According to r²SCAN+SOC, BAl4AsSb4 in R3m (remark: doubtful: it includes the strain energy of another functional's geometry) has a formation energy of 0.01 eV per atom.

As measured, Pd2In3 (P-3m1) has a formation enthalpy of -276.2 kJ/mol (powder, 320 K, liquid-tin solution calorimetry). At the DFT-r2SCAN level, trigonal Pd₂In₃ in P3̄m1 shows a formation energy of -0.55 eV per atom.

According to vdW-DF3-opt1, orthorhombic V₂TaNbC₄ in Pmm2 has a formation energy of -0.58 eV per atom.

At the DFT-PBEsol level, TaV3O10 in P1 shows a formation energy of -2.44 eV per atom.

At the r²SCAN+SOC level, orthorhombic Y₄AsP₂Te in Cmmm shows a formation energy of -1.81 eV per atom.

At the r²SCAN+D3(BJ) level, monoclinic V₂CP₂ in C2/m shows a formation energy of -0.55 eV per atom.

At the DFT-r2SCAN level, RhCu3 in P-6m2 shows a formation energy of 0.05 eV per atom.

According to DFT-r2SCAN, rhombohedral BaAuZnIn in R3m has a formation energy of -0.50 eV per atom.

According to DFT-r2SCAN, Pb5Ge2Si3 in R3m has a formation energy of 0.31 eV per atom.

At the DFT-PBEsol level, tetragonal YGeS in P4/nmm shows a formation energy of -1.45 eV per atom.

According to rev-vdW-DF2, tetragonal ScZrRuRh in P4mm (remark: doubtful: it includes the strain energy of another functional's geometry) has a formation energy of -0.83 eV per atom.

At the DFT-r2SCAN level, trigonal Na₃HF₂ in P3̄m1 shows a formation energy of -2.06 eV per atom.